Computed values

At the DFT (PBEsol) level, the (110) surface of ZrTiO4 in C2/m (7.4 Å film) shows a calculated smallest direct gap of 3.384 eV. In experiments on bulk ZrTiO4 (alloy, Pbcn), the band gap is 3.65 eV (diffuse reflectance at room temperature).
At the PBE0@PBE level, a nanosheet of lead(II) selenide (PbSe) in Cmcm (2L) shows a calculated smallest direct gap of 2.212 eV. When bulk PbSe (rocksalt, Fm-3m) is measured, the smallest direct gap is 0.29 eV (300 K).
At the HSE06@PBE level, a nanosheet of BiSbSeTe$_{2}$ in C2/m (number of layers: 1) shows a calculated smallest direct gap of 1.408 eV.
At the PBE+D3(BJ) level, In$_{4}$AlN$_{5}$ in C2/m shows a calculated smallest direct gap of 0.949 eV.
At the HSE06 hybrid DFT level, a (110)-oriented film of aluminium phosphide (AlP) (ca. 8 Å thick, outermost phosphorus exchanged for antimony) shows a calculated smallest direct gap of 1.071 eV.
According to DFT (PBEsol), the (100) facet of SnSiO$_{4}$ in Pmn2$_{1}$ (slab thickness = 4.4 Å) (remark: doubtful: the gap is so narrow that the bands may be crossed or inverted) has a calculated smallest direct gap of 0.056 eV.
At the r2SCAN meta-GGA level, the (11-20) facet of Mg$_{2}$Zn$_{2}$S$_{3}$Se in P3m1 (slab thickness = 9.9 Å) shows a calculated smallest direct gap of 3.026 eV.
According to HSE06 hybrid DFT, GeSb2Se2Te2 in R3m has a calculated smallest direct gap of 0.181 eV.
At the HSE06 hybrid DFT level, titania (TiO$_{2}$) in Pnma shows a calculated smallest direct gap of 4.763 eV. As measured, TiO2 (anatase, I41/amd) has a smallest direct gap of 3.5 eV.
At the r2SCAN+D3(BJ) level, a nanosheet of Mo$_{2}$SSe$_{3}$ in P2/m (number of layers: 1) shows a calculated smallest direct gap of 1.618 eV.
According to DFT (PBE), monoclinic InGaO3 in C2/m has a calculated smallest direct gap of 1.758 eV. Measurements on it find a band gap of 3.3 eV (β-Ga2O3 type, approximate).
At the HSE06@PBE level, the (11-20) facet of CdHgS$_{2}$ in P3m1 (slab thickness = 4.2 Å) shows a calculated smallest direct gap of 2.782 eV.
At the r2SCAN+rVV10 level, the (110) surface of rock-salt AgCl in Fm-3m (9.6 Å film) shows a calculated smallest direct gap of 1.410 eV. In experiments on bulk AgCl (Fm-3m), the smallest direct gap is 5.15 eV.
At the HSE06@PBE level, the (11-20) surface of CdZnTe2 in P3m1 (4.5 Å film) shows a calculated smallest direct gap of 3.107 eV.
According to DFT (PBE), the (100) facet of TiGeO$_{4}$ in Pmn2$_{1}$ (slab thickness = 7.3 Å) has a calculated smallest direct gap of 1.684 eV.
At the rev-vdW-DF2 level, a nanosheet of SnPtSe$_{4}$ in C2/m (number of layers: 1) shows a calculated smallest direct gap of 1.182 eV.
According to HSEsol, InGa3AlAs5 in Imm2 has a calculated smallest direct gap of 1.223 eV.
According to PBE0@PBE, a nanosheet of SnSSe in P3m1 (2L) has a calculated smallest direct gap of 2.609 eV.
At the PBE0@PBE level, BaNCSCl in P2$_{1}$/m shows a calculated smallest direct gap of 6.012 eV.
At the r2SCAN meta-GGA level, the (11-20) facet of MgZnO$_{2}$ in R3m (slab thickness = 9.7 Å) shows a calculated smallest direct gap of 2.472 eV. Experiment gives MgZnO2 (alloy, P63mc) a band gap of 4.5 eV (film).
At the DFT (PBE) level, the (110) facet of YPbPS in P4/mmm (slab thickness = 8.7 Å) (remark: doubtful: the gap is so narrow that the bands may be crossed or inverted) shows a calculated smallest direct gap of 0.086 eV.
According to DFT (PBEsol), the (010) surface of Al2InGa3Sb6 in Cm (13.1 Å film) has a calculated smallest direct gap of 0.738 eV.
According to PBE0@PBE, a (110)-oriented film of gallium(III) phosphide (GaP) (~10 Å thick) has a calculated smallest direct gap of 3.026 eV.
According to DFT (PBEsol), orthorhombic tridymite (silicon dioxide) in C222$_{1}$ has a calculated smallest direct gap of 5.595 eV. When SiO2 (P42/mnm) is measured, the optical gap is 8.75 eV (single crystal, 290 K, optical absorption threshold).